DFT results

According to DFT (LDA), TaHfC2 (space group P-6m2) has a DOS near EF (about ±0.2 eV) of 0.288 states/eV per atom and an average vF of 6.022 10⁵ m/s. According to LAK, YAlO3 (space group I4/mcm) (remark: doubtful) has a harmonic mean of the directional hole effective masses of 1.020 m_e. According to BLYP, IrNiGeSi (space group Pmc21) (uniaxial [010] strain of -0.5%) has a DOS near EF (about ±0.2 eV) of 0.342 states/eV per atom. According to DFT-PBEsol, HfVO4 (space group Cmmm) (-0.8% uniaxial strain along [100]) has a d_max from O to its first coordination shell of 2.078 Å and a strain averaged over the two transverse directions of 0.174 %. According to DFT-PBE, Sb4S3Te3 (space group Immm) has an average volume per atom of 28.0 Å^3/atom. According to PET-OMAD-S (machine-learned potential), Zr2In3Al3 (space group P-4m2) (uniaxial [001] strain of -1.5%) has an average volume per atom of 19.2 Å^3/atom. At the DFT-PBEsol level, Y2Sc2GaN5 (space group R3m) shows a me* of 0.27 m_e. According to PET-OMAD-S (machine-learned potential), YPt2Ga2 (space group I4/mmm) (under biaxial strain of -1.5% in the (110) plane) has an average volume per atom of 17.4 Å^3/atom. At the DFT-PBEsol level, SnSi4 (space group R3m) (under biaxial strain of +0.75% in the (0001) plane) shows an out-of-plane strain ε⊥ for the (0001) orientation of -0.350 %. According to DFT-PBE, GaAlP2 (space group P3m1) has an average volume per atom of 20.8 Å^3/atom. At the DFT-PBE level, strontium magnesium tetrafluoride (SrMgF4) (space group Cmc21) (under biaxial strain of -1% in the (001) plane) (remark: doubtful) shows a harmonic mean of the directional hole effective masses of 7.135 m_e. At the DFT-PBEsol level, Ba2CaTi3O9 (space group P-3m1) shows an enthalpy of formation of -3.20 eV/atom. At the DFT-PBE level, zinc-blende CdS (space group F-43m) shows a computed energy gap of 1.03 eV. When CdS (F-43m) is measured, the band gap is 2.4 eV (zincblende, 300 K, direct). At the GFN1-xTB (tight binding) level, anatase titanium(IV) oxide (space group I41/amd) shows a computed direct gap Eg,dir of 1.776 eV. Experiment gives it a smallest direct gap of 3.98 eV (anatase, experiment quoted from earlier work). According to PET-OMat-S (machine-learned potential), FeAsS (space group P21/c) (-1.5% biaxial strain in the (100) plane) has a strain-induced change in total energy of 8.047 meV per atom and a mean in-plane stress σ∥ (positive = tensile) of -6.142 GPa. According to PET-OMat-S (machine-learned potential), Heusler FeCo2In (space group Fm-3m) (under 3 GPa pressure) has a lowest q = 0 optical phonon frequency ν_opt (minus sign if imaginary) of 177.7 1/cm.